DFT results

zinc-doped GaAs containing 8 mol% GaSb, with a dopant concentration of 10^18.2 cm⁻³, after growth in 10^−1 bar of hydrogen at 500 °C and anion share 0.6 followed by annealing at 400 °C by VASP (PBEsol with hybrid band edges) → log₁₀ of the hole density in cm⁻³ 18.17, log10 of the number of compensating elementary charges per cm³ 13.07, supersaturation (μ − μ_sat) -0.385 eV
LaAl3Ge (P4/mmm) by PBE → density 4.61 g cm⁻³, cohesive energy 4.03 eV atom⁻¹, electronic DOS g(E_F) 0.48 per eV per atom
Cu2ZrCl6 (C2) by r2SCAN → net magnetization 0.0 μB/atom
Ca2IrGaC6 (Pmmm) by r2SCAN → density 4.98 g cm⁻³, energy above the convex hull of competing phases 26 meV per atom, cohesive energy 6.25 eV atom⁻¹, electronic DOS g(E_F) 0.31 per eV per atom
Ta2Pd (P4/nmm) by r2SCAN → average volume per atom 17 A^3/atom
NaLaSiSe4 (Ama2) by r2SCAN+rVV10 → average volume per atom 26 A^3/atom
ThSiO4 (I41/amd) by r2SCAN → density 6.65 g cm⁻³, energy above the convex hull of competing phases -19 meV per atom, cohesive energy 7.29 eV atom⁻¹; vs expt.: density = 6.668 g/cm³ (thorite, X-ray)
LaSI (P4/nmm), (102)-oriented surface by r2SCAN+D4 → surface energy 0.5 J/m2
SrSi (Pnma), (101)-oriented surface by r2SCAN → dissociative adsorption barrier of gas-phase NH3 (r2SCAN) 0.00 eV, r2SCAN activation energy for dissociation of adsorbed NH3 0.48 eV, r2SCAN transition-state energy for NH3 dissociation -0.36 eV, r²SCAN adsorption energy E_ads of molecularly adsorbed NH3 -0.84 eV, r2SCAN final-state (FS) energy of NH3 split into neighbouring adsorbates -1.74 eV
K2CaRuH6 (Fm-3m) by r2SCAN+rVV10 → calculated direct gap E_g^dir 2.14 eV
Re4As6Se3 (R3m), (02-21) surface by r2SCAN → surface energy 1.0 J/m2
BaTh3Ag2Ge4 (R-3m) by r2SCAN → formation energy from the elements -0.7 eV atom⁻¹
Ba2IrGa (P-3m1), (21-30)-oriented surface by r2SCAN (remark: perhaps lowered by a distortion) → surface energy 0.5 J/m2
SnS:K,Pb ([K] = 10^19.46 cm⁻³, [Pb] = 10^19.4 cm⁻³) grown at 350 °C with anion share 1 by VASP (PBEsol with hybrid band edges) → log₁₀ of the hole density in cm⁻³ 19.46, acceptor depth 0.00140 eV, log10 of the number of compensating elementary charges per cm³ 13.12, log₁₀ of the solute saturation concentration in cm⁻³ 18.98, supersaturation (μ − μ_sat) 0.123 eV
CuAlBr4 (P-42c) by the study of doping limits (r2SCAN, against HSE06's band edges) → p-type Fermi level limit above E_v -0.13 eV, upper limit of the Fermi level under n-type doping, measured down from the CBM 2.44 eV
Sr3PO4N (Cc) by r2SCAN+U, at the ground state's structure → estimated depth of the Eu²⁺ 5d level below the conduction band minimum 0.89 eV
CaRhSi3 (I4mm), (112)-oriented surface by r2SCAN → surface energy 1.1 J/m2
Y2NiBr (Pnma), (100)-oriented surface by r2SCAN+rVV10 → surface energy 0.4 J/m2
KLuSnO4 (Pmc21) by r2SCAN+rVV10 → formation energy from the elements -2.6 eV atom⁻¹
beryllium-doped GaSb containing 40 mol% AlSb, with a dopant concentration of 10^18.2 cm⁻³, after growth in 10^−3 bar of hydrogen at 400 °C and anion share 0.6 followed by annealing at 350 °C by our DFT code (r2SCAN) → log₁₀ of the hole density in cm⁻³ 18.20, acceptor depth 0.0177 eV, supersaturation (μ − μ_sat) -0.431 eV
Tl2SrXeS2 (P-3m1) by HSE06 → calculated bandgap 2.4 eV
Ba2IrPt (P-3m1) by r2SCAN → density 9.03 g cm⁻³, cohesive energy 4.72 eV atom⁻¹, electronic DOS g(E_F) 0.581 per eV per atom
PbGaF7 (Imma) by HSE06 → calculated direct gap E_g^dir 5.21 eV
Li2BaI4 (I422), (112) surface by r2SCAN+rVV10 → surface energy 0.3 J/m2
HfGe2 (Cmcm) by r2SCAN → average volume per atom 18 A^3/atom; vs expt.: volume = 18.03 Å³/atom (diffraction)
Ba3BiO (Pm-3m) by PBE → net magnetization 0.0 μB/atom
SnClF3 (I4mm) by HSE06 → calculated direct gap E_g^dir 4.20 eV
CdSb2O4 (P21/m) by r2SCAN+D4 → net magnetization 0.0 μB/atom
DyBO3 (P-1) by r2SCAN → depth of the hole polaron level 2.45 eV, self-trapping energy for holes 0.94 eV
YbPtGa (Pnma), (210)-oriented surface by RPBE → RPBE-calculated carbon adsorption energy ΔE_C* 2.85 eV, RPBE-calculated oxygen adsorption energy ΔE_O* -0.57 eV, ΔE_C* − ΔE_O* (RPBE) 3.42 eV
Sm2Ti2O7 (Fd-3m) by r2SCAN → density 6.31 g cm⁻³, energy above the convex hull of competing phases 27 meV per atom
Th5Sn4 (P6_3/mcm) by PBE → density 10.10 g cm⁻³, energy above the convex hull of competing phases -47 meV per atom, cohesive energy 5.49 eV atom⁻¹, electronic DOS g(E_F) 0.81 per eV per atom